Computed values

r²SCAN+D3(BJ)-ATM run on tetragonal Y3Ir2Zn [P4/mmm, #123] finished: computed E_gap = 0.00 eV
DFT-PBEsol run on tetragonal YZrZn2 [P4/mmm, #123] finished: computed E_gap = 0.00 eV
DD-PBE0+SOC run on monoclinic La2B2O4SeS [Cm, #8] finished: computed E_gap = 4.50 eV
hybrid DFT (HSE06) run on InGa3PAs3 [P3m1] finished: computed E_gap = 0.79 eV
r²SCAN-L run on hexagonal BaSi2 (barium disilicide) [P63/mmc, #194], lattice parameters set to SrSi2 values finished: computed E_gap = 0.00 eV; vs experiment: unstrained BaSi2 (orthorhombic, BaSi2 type, Pnma): band gap 1.3 eV (300 K, indirect; one of two listed values)
MGGAC run on monoclinic CoAsO4 [C2/m, #12] finished: computed E_gap = 2.60 eV
DD-r²SCANH run on monoclinic Hf3GeO8 [C2/m, #12] finished: computed E_gap = 5.00 eV
MS0 run on trigonal Mg2Hg3Zn3Se8 [P3m1, #156] finished: computed E_gap = 0.23 eV
N12 run on cubic CsYRuH6 [F-43m, #216] finished: computed E_gap = 1.87 eV
SCAN run on L10 ZnPt [P4/mmm] finished: computed E_gap = 0.00 eV
PBE0 run on zinc-blende cadmium selenide [F-43m, #216], ε_[110] = -1.5%, uniaxial finished: computed E_gap = 2.10 eV; vs experiment: unstrained CdSe (zincblende, F-43m): band gap 1.7 eV (300 K)
hybrid DFT (HSE06) run on cubic Na4Cl3Br [Pm-3m, #221] finished: computed E_gap = 6.21 eV
DD-r²SCANH run on beta-indium monoselenide, ε_[1-100] = +1%, uniaxial finished: computed E_gap = 1.56 eV; vs experiment: InSe (P63/mmc): band gap 1.34 eV (as the energy of the lowest free exciton, at 17 K, by optical absorption, on a single crystal)
SCAN run on ScAlCO [P63mc] finished: computed E_gap = 1.51 eV
DFT (LDA) run on orthorhombic tungsten phosphide, +4.5% equibiaxial strain in (001) finished: computed E_gap = 0.00 eV; vs experiment: unstrained WP (Pnma): band gap 0 eV (a metal, no gap)
hybrid DFT (HSE06) run on Ge2PtS6 [C2/m] finished: computed E_gap = 1.89 eV